First-principles data

When CTiW (P3m1) is calculated with GGA-PBEsol, the Debye temperature (elastic) is 487.2 K.
When B$_4$LaRu$_6$Y (P6/mmm) is calculated with PET-OMAD-S (machine-learned potential), the Debye temperature (elastic) is 429.3 K.
We ran GGA-PBEsol on NbP$_2$Ta (P-6m2) and found that its Debye temperature (elastic) is 500.6 K.
When SiS$_2$ (silicon disulfide) (P4$_1$2$_1$2) is calculated with GGA-PBEsol, the Debye temperature (elastic) is 350.7 K.
When Ga$_2$Y (P6/mmm) is calculated with GGA-PBEsol, the Debye temperature (elastic) is 371.3 K.
We ran PET-OMAD-S (machine-learned potential) on Al$_4$Ba (Fmmm) and found that its Debye temperature (elastic) is 316.9 K.
We ran GGA-PBEsol on C$_2$HfTa (P-3m1) and found that its Debye temperature (elastic) is 517.4 K.
We ran GGA-PBEsol on β1-NiZn (P4/mmm) and found that its Debye temperature (elastic) is 416.2 K.
We ran GGA-PBEsol on CHfNTi (P4/mmm) and found that its Debye temperature (elastic) is 676.2 K.
When GaYN2 (P-4m2) is calculated with GGA-PBE, the Debye temperature (elastic) is 355.7 K.
Measurements on TaNb (alloy, Im-3m) find a Debye temperature of 239 K (calorimetric, T³ term of normal-state heat capacity). When TaNb (P4/nmm) is calculated with GGA-PBEsol, the Debye temperature (elastic) is 258.9 K.
When BaPbSe$_2$ (P4/mmm) is calculated with GGA-PBEsol, the Debye temperature (elastic) is 194.9 K.
When TiVC2 (P4/mmm) is calculated with r²SCAN, the Debye temperature (elastic) is 988.5 K.
When TiVB2 (P4/mmm) is calculated with GGA-PBEsol, the Debye temperature (elastic) is 763.5 K.
We ran GGA-PBEsol on MoAs (molybdenum monoarsenide) (I4$_1$md) and found that its Debye temperature (elastic) is 421.6 K.
When SiO2 (α, P3121) is measured, the Debye temperature is 572 K (calorimetric, from low-temperature specific heat). We ran GGA-PBEsol on β-cristobalite silica (I-42d) and found that its Debye temperature (elastic) is 476.8 K.
When BaMgS2 (P4/mmm) is calculated with GGA-PBEsol, the Debye temperature (elastic) is 323.8 K.
When Pb$_3$S$_4$Sc (Pm-3m) is calculated with GGA-PBEsol, the Debye temperature (elastic) is 231.9 K.
When Al$_3$As$_4$Ga (R3m) is calculated with GGA-PBEsol, the Debye temperature (elastic) is 366.2 K.
When C$_2$SiTi (P-4m2) is calculated with GGA-PBEsol, the Debye temperature (elastic) is 591.2 K.
When rhombohedral aluminum carbide (at 10 GPa) is calculated with GGA-PBEsol, the Debye temperature (elastic) is 933.6 K.
We ran PET-OMAD-S (machine-learned potential) on Al2Mo (P4/mmm) and found that its Debye temperature (elastic) is 435.9 K.
When B$_6$Mo$_2$V (R-3m) is calculated with PET-OMAD-S (machine-learned potential), the Debye temperature (elastic) is 849.1 K.
We ran GGA-PBEsol on MnP-type platinum silicide and found that its Debye temperature (elastic) is 335.8 K.